DFT results

Task: estimate the HSE06@PBE result for BAl3As4 (Amm2) (-1.5% biaxial strain in the (100) plane).
Answer: calculated bandgap energy 1.15 eV

Task: estimate the LDA result for BaSrTi2O6 (R3m).
Answer: calculated bandgap energy 1.99 eV
Measurements on Ba0.5Sr0.5TiO3 (alloy, Pm-3m) find an optical gap of 3.05 eV (film, spin-coated at 5500 rpm on Si(100), annealed 850 C, reflectance Tauc plot).

Q: What does LDA give for tetragonal SrSnO3?
A: The calculated bandgap energy is 1.56 eV.
Experimentally, SrSnO3 (Pnma) has a band gap of 3.9 eV (powder, 295 K, UV-Vis-NIR reflectance).

Task: estimate the HSE03 result for La3Ti2N3O4 (I-4m2).
Answer: calculated bandgap energy 2.05 eV

Task: estimate the AM05 result for Nb3Si (I-4) (-2.25% (001) biaxial strain, out-of-plane dimension fixed).
Answer: calculated bandgap energy 0.00 eV
As measured, unstrained Nb3Si (Pm-3n) has a band gap of 0 eV (a metal, no gap).

Task: estimate the PBE result for HgMnSi (F-43m) (in the unit cell of AuMnSi).
Answer: calculated bandgap energy 0.00 eV

Task: estimate the PBEsol result for Nb2CGa MAX phase (P63/mmc).
Answer: calculated bandgap energy 0.00 eV

Task: estimate the PBE0@PBE result for 3R-WS2.
Answer: calculated bandgap energy 2.01 eV
Experiment gives it an optical gap of 2.07 eV (3R).

Task: estimate the vdW-DF-C09 result for Ba2Fe2OS2F2 (I4/mmm).
Answer: calculated bandgap energy 0.00 eV

Task: estimate the PBE result for chalcopyrite ZnSnAs2.
Answer: calculated bandgap energy 0.00 eV
Measurements on it find a band gap of 0.73 eV (chalcopyrite, at Γ).

Task: estimate the LDA result for Ga4TeSe2S (P3m1) (+1% strain along the [11-20] axis, no transverse cell relaxation).
Answer: calculated bandgap energy 0.16 eV

Q: What does r2SCAN+D3(BJ) give for tetragonal BiOI (P4/nmm) ((001)-plane biaxial strain: -0.8%)?
A: The calculated bandgap energy is 2.00 eV.
Experiment gives unstrained BiOI (P4/nmm) a band gap of 1.8 eV.

Task: estimate the PBEsol result for MnSiN2 (Pna21) ((010)-plane biaxial strain: +1%).
Answer: calculated bandgap energy 1.41 eV
Experiment gives unstrained MnSiN2 (Pna21) a band gap of 3.5 eV (powder, diffuse reflectance).

Task: estimate the B3LYP result for Cu2InScO4 (P-3m1).
Answer: calculated bandgap energy 2.39 eV

Q: What does MS2 give for a 2D slab of Ge2TeS2Se?
A: The calculated bandgap energy is 0.00 eV.

Q: What does r2SCAN+rVV10 give for B6P5N (Cm)?
A: The calculated bandgap energy is 1.42 eV.

Task: estimate the HSEsol result for SbOCl3 (P42/mnm) (at p = 1.5 GPa).
Answer: calculated bandgap energy 2.84 eV

Task: estimate the LDA result for a 2D slab of ordered MgBr1.5Cl0.5.
Answer: calculated bandgap energy 3.31 eV

Task: estimate the PBEsol result for Mn2Fe3Ni7 (Fmmm) (+1% biaxial strain in the (001) plane, other dimensions held).
Answer: calculated bandgap energy 0.00 eV

Q: What does AM05 give for LaYAl2O6 (R32)?
A: The calculated bandgap energy is 4.50 eV.

Task: estimate the HSE06@PBE result for LiAsO2 (R-3m) (on the lattice of LiSbO2).
Answer: calculated bandgap energy 1.53 eV

Q: What does HSE06 give for LiLu4AlS8 (F-43m)?
A: The calculated bandgap energy is 2.16 eV.

Task: estimate the vdW-DF-cx result for Pd2GaSb (Pmn21).
Answer: calculated bandgap energy 0.00 eV

Task: estimate the HSE06@PBE result for perovskite BaSnO3 (+1% strain along the [001] axis, no transverse cell relaxation).
Answer: calculated bandgap energy 2.37 eV
In the lab, unstrained BaSnO3 (perovskite, Pm-3m) shows a band gap of 3.1 eV.